DFT results

[SevenNet-0 (machine-learned potential)] SnTi3S8 (tin titanium sulfide) (space group P-4, #81): volume = 28.3 Å³/atom
[PET-OMat-S (machine-learned potential)] Pb3C2Ge (space group P3m1, #156), P = 2 GPa: volume = 22.7 Å³/atom
[PBEsol] Au-Ag-In compound AuAg12In3 (space group Pmmm, #47): volume = 17.5 Å³/atom
[PBE] MgMn2Te3 (magnesium manganese telluride) (space group P-3m1, #164): theoretical density = 5.741 g/cm3, mean nearest-neighbour distance = 2.910 Å, unit-cell parameter a = 4.165 Å, unit-cell parameter c = 19.91 Å, Mg-site bond length averaged over the 8 nearest neighbours = 3.074 Å
[HSEsol] W2TeO9 (space group Imma, #74), 44% unlike-species pairs, Imma ordering: calculated bandgap energy = 2.79 eV
[rev-vdW-DF2] Ge4S2SeTe (space group Pm), +2% biaxial strain in the (001) plane: directional harmonic mean hole mass ⟨1/m_h*⟩⁻¹ = 0.405 m₀, half-trace of the in-plane stress tensor (compression negative) = 1.544 GPa
[PBE] Ba-Sr-Mg-Bi compound BaSrMg4Bi4 (space group P-3m1, #164): volume = 33.8 Å³/atom
[MACE-MPA-0 (machine-learned potential)] MnCoSi (manganese cobalt silicide) (space group Pnma, #62): volume = 12.0 Å³/atom; vs experiment: volume 12.27 Å³/atom (diffraction)
[r2SCAN] tetragonal barium titanium oxide (space group P4mm, #99) (remark: doubtful): directional harmonic mean hole mass ⟨1/m_h*⟩⁻¹ = 1.277 m₀
[SCAN] zinc germanium nitride (ZnGeN2) (space group P-6m2, #187): density of electronic states g(E) within roughly 0.2 eV on either side of the Fermi level = 0.217 states/eV per atom, Fermi-surface average of v_F = 2.953 10⁵ m/s
[EAM (force field)] Ni-Pt-Pd compound Ni2PtPd (space group Pmmm, #47): bulk modulus K = 197 GPa
[PET-OMAD-S (machine-learned potential)] CuZnS2 (copper zinc sulfide) (space group Pmc21, #26) (remark: without LO-TO splitting): highest Γ-point phonon frequency = 330 1/cm
[PBEsol] lithium bromide (LiBr), free-standing 2D crystal: electron affinity (EA) = 2.00 eV
[PBE+U] AgNiW2O8 (space group C2/c): enthalpy of formation = -1.72 eV atom⁻¹
[PET-OMat-S (machine-learned potential)] chalcopyrite zinc tin arsenide (space group I-42d, #122): Voigt–Reuss–Hill shear modulus = 27.61 GPa, modulus of elasticity (Hill average) = 70.13 GPa, stiffness matrix element C11 = 73.23 GPa, stiffness matrix element C12 = 39.25 GPa, stiffness matrix element C13 = 39.10 GPa, stiffness matrix element C33 = 75.86 GPa; vs experiment: Young's modulus 98 GPa
[optB86b-vdW] Co-Cd compound CoCd (space group P-6m2, #187): volume = 15.2 Å³/atom
[PBEsol] strontium zirconium oxide (SrZrO3) (space group Pm-3m, #221), keeping the SrTiO3 lattice: minimum optical phonon frequency ω_min at the Γ point (imaginary modes negative) = -192.1 1/cm, average high-frequency dielectric constant = 4.640, direction-averaged n(0) = 2.154, optical birefringence (extraordinary minus ordinary) = 0.000
[HSE06@PBE] HgZnGa4S8 (mercury zinc gallium sulfide) (space group C2, #5), P = 6 GPa: calculated bandgap energy = 2.87 eV
[PET-OMAD-S (machine-learned potential)] Ag-Sn compound AgSn (space group R-3m, #166): volume = 21.1 Å³/atom
[rSCAN] SnHfS4 (tin hafnium sulfide), free-standing 2D crystal: directional harmonic mean hole mass ⟨1/m_h*⟩⁻¹ = 0.331 m₀
[PET-OMAD-S (machine-learned potential)] SnGe5N8 (space group Pm, #6): volume = 13.0 Å³/atom
[PBEsol] iron palladium (FePd) (space group P63/mmc, #194), +2% isotropic strain within the (0001) plane: calculated bandgap energy = 0.00 eV
[r2SCAN] AgCuCrO3 (silver copper chromium oxide) (space group Pnna, #52): net magnetic moment μ = 0.33 μB per atom
[PET-OMat-S (machine-learned potential)] Zn6S3SeTe2 (space group P3m1, #156): enthalpy of formation = -0.62 eV atom⁻¹